Computed values

[r2SCAN+rVV10] orthorhombic PbHg4S3Se2 [No. 44]: computed band gap = 0.31 eV
[r²SCAN] trigonal CMn2 [No. 164]: computed band gap = 0.00 eV
[B1WC] monoclinic Pb5Se3Te2 [No. 12], external pressure of 1.5 GPa: computed band gap = 0.96 eV
[M06-SX] Sn3Cd3Se5Te [P3m1]: computed band gap = 0.16 eV
[OFR2] tetragonal Zr5Te4 [No. 87], +0.8% (001) biaxial strain: computed band gap = 0.00 eV
[PBEsol] pyrochlore bismuth stannate, +1% (110) biaxial strain: computed band gap = 2.61 eV [measured: unstrained Bi2Sn2O7 (phase not stated): optical gap = 2.79 eV (powder, direct-transition Tauc plot, UV-vis diffuse reflectance)]
[MVS] CO2 [Pnma]: computed band gap = 7.93 eV
[HISS+SOC] CsCl-type ruthenium aluminide, +0.8% (110) biaxial strain: computed band gap = 0.00 eV [measured: unstrained RuAl (Pm-3m): band gap = 0 eV (metallic, no gap)]
[WC] orthorhombic Ga3AlPAs3 [No. 25], -1.5% strain applied along the [100] axis: computed band gap = 0.91 eV
[HSE06+D3(BJ)] C2H6Cl5TaTe [Cmc21]: computed band gap = 2.73 eV
[r2SCAN+D3(BJ)] C6H8Tl2O4 [P-1]: computed band gap = 3.31 eV
[PBEsol] hexagonal Lu3NiAl3Ge2 [No. 189], fixed Y3NiAl3Ge2 cell: computed band gap = 0.00 eV
[HSE06] hexagonal close-packed aluminum, shear strain of +1.8% between the [0001] and [11-20] directions: computed band gap = 0.00 eV [measured: unstrained Al (phase not stated): band gap = 0 eV (a metal, no gap)]
[HSE06] monoclinic CrRu2Ir6 [No. 12], (001) in-plane biaxial strain of +1.6%, no out-of-plane cell relaxation: computed band gap = 0.00 eV
[HSE06] monoclinic Sr2MnWO6 [No. 14] (remark: not the ground state): computed band gap = 2.54 eV
[r²SCAN] tetragonal Sc2OsPd [No. 123]: computed band gap = 0.00 eV
[r²SCAN] Cr6GaGe [Pm-3]: computed band gap = 0.00 eV
[r²SCAN] MnCoPd2Ge8 [I4mm] (remark: not the ground state): computed band gap = 0.00 eV
[rVV10] litharge (lead(II) oxide), -1% strain applied along the [100] axis: computed band gap = 1.19 eV [measured: unstrained PbO (litharge (α, tetragonal), P4/nmm): band gap = 1.9 eV]
[r²SCAN] Ti5Ge [Cmmm]: computed band gap = 0.00 eV
[evGW0@r2SCAN] K2H2Te [C2/c]: computed band gap = 5.48 eV
[vdW-DF3-opt2] tetragonal Zr2CrAg [No. 123], -2% (001) biaxial strain: computed band gap = 0.00 eV
[PBEsol] cubic PtZn7 [No. 225], +0.5% (110) biaxial strain: computed band gap = 0.00 eV
[HSE06] monoclinic SrMg5Se6 [No. 12]: computed band gap = 3.09 eV
[SCAN] trigonal CV2 [No. 164], +2% (11-20) biaxial strain: computed band gap = 0.00 eV [measured: unstrained VC0.5 (alloy, orthorhombic, Pbcn): band gap = 0 eV (a metal, no gap)]
[PBEsol] orthorhombic Ti7W5 [No. 65]: computed band gap = 0.00 eV
[B3LYP] C2H7N3O2 [P-1], -2.4% biaxial strain in the (010) plane: computed band gap = 5.39 eV
[GLLB-SC] Rb2CaSe2O8 [R-3m]: computed band gap = 7.30 eV
[HSE06] tetragonal Ti2CrN3 [No. 139], (001) in-plane biaxial strain of -2.25%, no out-of-plane cell relaxation: computed band gap = 0.00 eV
[r2SCAN-L] Sr2Zn3Al5 [P-4m2]: computed band gap = 0.00 eV
[HSE06] tetragonal NpAsTe [No. 129], +2% strain applied along the [001] axis: computed band gap = 0.00 eV
[evGW0@r2SCAN] orthorhombic RhAsS [No. 31]: computed band gap = 1.00 eV [measured: RhAsS (phase not stated): band gap = 1.2 eV]